Formula & Space group & System & Method & Atomic volume [A^3/atom] & lab value \\
\hline
In$_{4}$NAs$_{2}$P & P3m1, trigonal & - & PET-MAD-S 1.6 (machine-learned potential) & 24.2 & - \\
SnMgPAs & I2$_{1}$2$_{1}$2$_{1}$, orthorhombic & - & DFT-LDA & 25.4 & - \\
CuO & P42/mmc & -1.6% uniaxial strain along [100] & PET-MAD-S 1.6 (machine-learned potential) & 10.6 & unstrained CuO (C2/c): volume 10.13 Å³/atom (diffraction) \\
Ag$_{2}$CaSiSTe$_{3}$ & Cm, monoclinic & - & r2SCAN meta-GGA & 29.4 & - \\
BaBS$_{3}$ & P1, triclinic & - & DFT (PBEsol) & 24.5 & - \\
Lu$_{2}$La$_{4}$O$_{9}$ & P-3m1, trigonal & - & HSE06 hybrid DFT & 15.2 & - \\
InNaSTe & Cc, monoclinic & - & r2SCAN meta-GGA & 31.8 & - \\
Ni$_{2}$PtPdGe$_{2}$ & P4mm, tetragonal & - & DFT (PBEsol) & 13.3 & - \\
In$_{2}$Ga$_{4}$N$_{4}$SbP & Cm, monoclinic & - & DFT (PBEsol) & 15.9 & - \\
CuAuPd$_{2}$ & P4/mmm, tetragonal & - & DFT (PBEsol) & 14.3 & - \\
Bi$_{4}$Sr$_{4}$Rb$_{3}$K & I4mm, tetragonal & - & r²SCAN+SOC & 47.6 & - \\
CdInSb & P6$_{3}$mc, hexagonal & - & rSCAN & 28.0 & - \\